Calculated properties

r2SCAN+D3(BJ) gives a scandium dopant on an indium site in beta-indium(II) selenide (substituted fraction x = 1/16) an a of 4.032 Å, a c lattice constant of 16.92 Å, an avg. dopant–NN distance (4 neighbors) of 2.661 Å and a change in average atomic volume of -0.105 %. DFT (r2SCAN) predicts that a zinc dopant on a silicon site in B20 iron monosilicide (substituted fraction x = 1/16) has an a of 4.459 Å and an avg. dopant–NN distance (13 neighbors) of 2.579 Å. DFT (PBEsol) predicts that As substituting for S in CoRh2S4 in Fd-3m (12.5% As) has an a of 9.562 Å, an avg. dopant–NN distance (4 neighbors) of 2.422 Å and a change in average atomic volume of 1.475 %. DFT (r2SCAN) gives CoCuSn4 in R-3m an a of 4.440 Å, a c lattice constant of 21.69 Å, a volumetric mass density of 8.037 g/cc, a mean nearest-neighbor separation of 2.672 Å and a smallest interatomic separation of 2.632 Å. hybrid DFT (HSE06) gives Hg$_{2}$MgS$_{3}$ in Cmc2$_{1}$ an a of 12.37 Å, a length of lattice vector b of 7.141 Å, a c lattice constant of 6.739 Å, a volumetric mass density of 5.823 g/cc, a mean nearest-neighbor separation of 2.488 Å and a smallest interatomic separation of 2.453 Å. rVV10 predicts that CoTeBr in C2/m has an a of 13.24 Å, a length of lattice vector b of 3.674 Å, a c lattice constant of 6.589 Å, a volumetric mass density of 6.215 g/cc, a mean nearest-neighbor separation of 2.538 Å and a mean separation ⟨d⟩ between cobalt and its 6 closest neighbors of 2.550 Å. DFT (r2SCAN) gives Al$_{8}$MoTaTi$_{2}$ in Pm an a of 3.899 Å, a length of lattice vector b of 7.869 Å, a c lattice constant of 6.393 Å, a volumetric mass density of 5.231 g/cc, a mean nearest-neighbor separation of 2.683 Å and a mean separation ⟨d⟩ between molybdenum and its 12 closest neighbors of 2.817 Å. DFT (r2SCAN) gives As$_{2}$Ga$_{2}$In$_{5}$P$_{5}$ in Cm an a of 7.147 Å, a length of lattice vector b of 4.127 Å and a c lattice constant of 23.77 Å. DFT (r2SCAN) gives an aluminum dopant on a cadmium site (site 2 of 2) in Cd$_{2}$Hg$_{4}$MgTe$_{7}$ in P1 (substituted fraction x = 1/4) an a of 4.647 Å, a length of lattice vector b of 10.34 Å, a c lattice constant of 11.30 Å, an avg. dopant–NN distance (4 neighbors) of 2.669 Å and a change in average atomic volume of -0.114 %. DFT (r2SCAN) predicts that a lead dopant on a germanium site in GeLaPd$_{2}$Sb in Cmme (substituted fraction x = 1/6) has an a of 6.410 Å, a length of lattice vector b of 6.416 Å, a c lattice constant of 10.46 Å, an avg. dopant–NN distance (4 neighbors) of 2.706 Å and a change in average atomic volume of 1.930 %. DFT (r2SCAN) gives a copper dopant on a zinc site in O$_{6}$PtSr$_{3}$Zn in R$\bar{3}$c (substituted fraction x = 1/4) an a of 9.601 Å, a c lattice constant of 11.26 Å, an avg. dopant–NN distance (6 neighbors) of 2.267 Å and a change in average atomic volume of 0.296 %. DFT (PBEsol) predicts that Co$_{2}$InU$_{2}$ in P4/mbm has an a of 7.325 Å, a c lattice constant of 3.231 Å, a volumetric mass density of 13.58 g/cc, a mean nearest-neighbor separation of 2.684 Å and a smallest interatomic separation of 2.640 Å. When it is measured, a = 7.361 Å (X-ray diffraction).